Calculated properties

## V$_{5}$W$_{4}$Ru (P4/mmm), (110)-oriented surface, 8.6 Å thick
AM05 results
calculated band gap E$_{g}$: 0.00 eV

## Cd$_{3}$Zn$_{2}$SSe$_{4}$ (R3m)
DFT (r2SCAN) results
calculated band gap E$_{g}$: 1.16 eV

## HfTiN$_{2}$ (I4$_{1}$/amd), (001)-oriented surface, 8.7 Å thick
DFT (r2SCAN) results
calculated band gap E$_{g}$: 0.00 eV

## TiPd$_{7}$ (I4/mmm), (100)-oriented surface, 9.7 Å thick
hybrid DFT (HSE06) results
calculated band gap E$_{g}$: 0.00 eV

## Rb$_{2}$TiCl$_{4}$Br$_{2}$ (I4/mmm), (100)-oriented surface, 7.1 Å thick
HISS results
calculated band gap E$_{g}$: 3.86 eV

## ZrNH (P4/nmm)
hybrid DFT (HSE06) results
calculated band gap E$_{g}$: 0.86 eV

## Ti8In (I4/mmm)
r²SCAN+D3(BJ)-ATM results
calculated band gap E$_{g}$: 0.00 eV

## TiTa2W8 (C2/m)
vdW-DF3-opt1 results
calculated band gap E$_{g}$: 0.00 eV

## Ca4O3F2 (C2/m)
r²SCAN+D4 results
calculated band gap E$_{g}$: 4.71 eV

## Zr2C (P-3m1)
HSEsol results
calculated band gap E$_{g}$: 0.00 eV

## Ra2SrPo3 (P-3m1), (10-10) surface, 17.4 Å film
HISS results
calculated band gap E$_{g}$: 1.52 eV

## Ba$_{2}$Pt (R$\bar{3}$m), (11$\bar{2}$0)-oriented surface, 13.5 Å thick
TM results
calculated band gap E$_{g}$: 0.00 eV

## PbS (lead sulfide) (P2$_{1}$/m), (010)-oriented surface, 4.0 Å thick
EV93 results
calculated band gap E$_{g}$: 1.73 eV
observed: bulk PbS (NaCl type, Fm-3m): band gap 0.42 eV

## Li$_{3}$NdBi$_{2}$ (P$\bar{3}$m1)
hybrid DFT (HSE06) results
calculated band gap E$_{g}$: 0.00 eV

## BaSrCdPBi (Cmc21), (100) surface, 6.9 Å film
BEEF-vdW results
remark: doubtful: the gap is so narrow that the bands may be crossed or inverted
calculated band gap E$_{g}$: 0.13 eV

## MnRh$_{2}$Al (Fm$\bar{3}$m), (110)-oriented surface, 6.3 Å thick
HISS results
calculated band gap E$_{g}$: 0.00 eV

## MgAg2Cu (I4/mmm), (100) surface, 8.0 Å film
HSE03 results
calculated band gap E$_{g}$: 0.00 eV

## MgSnBi2 (#122), (110) slab, 9.5 Å thin film
hybrid DFT (HSE06) results
calculated band gap E$_{g}$: 0.66 eV

## TlCl (thallium chloride) (Fm$\bar{3}$m), (001)-oriented surface, 12.7 Å thick
sX-LDA results
calculated band gap E$_{g}$: 3.40 eV
observed: bulk TlCl (Pm-3m): band gap 3.2 eV (single crystal, luminescence excitation spectra)

## VRh5 (Cmmm), (010) surface, 22.5 Å film
hybrid DFT (HSE06) results
calculated band gap E$_{g}$: 0.00 eV

## CdTiTeO$_{6}$ (P312)
GW (G0W0 from PBEsol) results
calculated band gap E$_{g}$: 3.93 eV

## Au$_{3}$Ag (I4/mmm), (100)-oriented surface, 6.1 Å thick
hybrid DFT (HSE06) results
calculated band gap E$_{g}$: 0.00 eV

## RhPt$_{2}$B (Pmmn), (100)-oriented surface, 6.9 Å thick
hybrid DFT (HSE06) results
calculated band gap E$_{g}$: 0.00 eV

## Mg2ScCu (I4/mmm), (100) surface, 6.7 Å film
hybrid DFT (HSE06) results
calculated band gap E$_{g}$: 0.00 eV

## RhCoNi$_{2}$Ag$_{2}$ (P1)
hybrid DFT (HSE06) results
calculated band gap E$_{g}$: 0.00 eV

## VPtGa (I4mm), (100)-oriented surface, 9.7 Å thick
DFT (r2SCAN) results
calculated band gap E$_{g}$: 0.00 eV

## HfGe (Fm$\bar{3}$m), (001)-oriented surface, 5.4 Å thick
optB88-vdW results
calculated band gap E$_{g}$: 0.00 eV
observed: bulk HfGe (Pnma): band gap 0 eV (metallic, no gap)

## Bi (bismuth) (P6$_{3}$/mmc), (11$\bar{2}$0)-oriented surface, 10.7 Å thick
DFT (PBEsol) results
calculated band gap E$_{g}$: 0.00 eV
observed: Bi (phase not stated): band gap 0.8 eV (monolayer, planar honeycomb bonded to SiC(0001), topologically nontrivial gap)

## AuGaTe2 (I-42d)
hybrid DFT (HSE06) results
calculated band gap E$_{g}$: 0.27 eV

## NiCuAl$_{3}$ (R3m), (11$\bar{2}$0)-oriented surface, 5.5 Å thick
r²SCAN+rVV10 results
calculated band gap E$_{g}$: 0.00 eV

## Tl$_{2}$HgBr$_{4}$ (C2/m), (110)-oriented surface, 8.4 Å thick
HSEsol results
calculated band gap E$_{g}$: 3.75 eV

## MoNi$_{2}$ (P6/mmm), (10$\bar{1}$0)-oriented surface, 10.5 Å thick
DFT (PBEsol) results
calculated band gap E$_{g}$: 0.00 eV